Computed values

PBE0 run on ordered CdS₀.₅Se₀.₅ (space group P3m1) finished: computed bandgap = 2.3 eV
PBEsol run on rhombohedral perovskite CsGeI₃, biaxially strained by -1% in the (11-20) plane (remark: without LO-TO splitting) finished: maximum zone-center phonon frequency (no LO-TO splitting) = 127 cm^-1
PBE run on Nb₂Pd₃Se₈ (space group Pbam), biaxially strained by -3.6% in the (010) plane finished: energy relative to the unstrained structure = 13.53 meV/atom, mean biaxial stress (tension positive) = -2.675 GPa
PBE run on AlInO₃ (space group P6₃/mmc), biaxially strained by +0.75% in the (0001) plane finished: mh* (harmonic average over directions) = 1.442 m_e
PBEsol run on Pt₂Te₆V, two-dimensional crystal finished: electronic DOS in a window of about ±0.2 eV centered on the Fermi energy = 0.525 states/eV per atom, spin polarization near EF = 69.09 %, largest atomic spin magnetic moment = 1.595 μB
PBE run on BaO₆PbSnTi (space group P4₂/mmc), -0.8% strain applied along the [001] axis finished: cell parameter a = 5.772 angstrom, c = 8.083 angstrom, calculated density = 7.486 g/cm3, mean nearest-neighbour (NN) spacing = 2.168 angstrom, smallest first-neighbour distance of titanium = 1.969 angstrom, d_max from Ti to its first coordination shell = 1.990 angstrom
PBEsol run on ordered In₀.₇₅Ga₀.₂₅AlO₃ (space group R3) finished: mh* (harmonic average over directions) = 2.593 m_e
PBE run on GeSi3 (space group P3m1), +1.5% biaxial strain in the (0001) plane (remark: without LO-TO splitting) finished: maximum zone-center phonon frequency (no LO-TO splitting) = 464 cm^-1 [observed: Si0.75Ge0.25 (diamond-type random alloy, Fd-3m): highest zone-centre phonon = 502 cm⁻¹ (film, 300 K, Raman scattering)]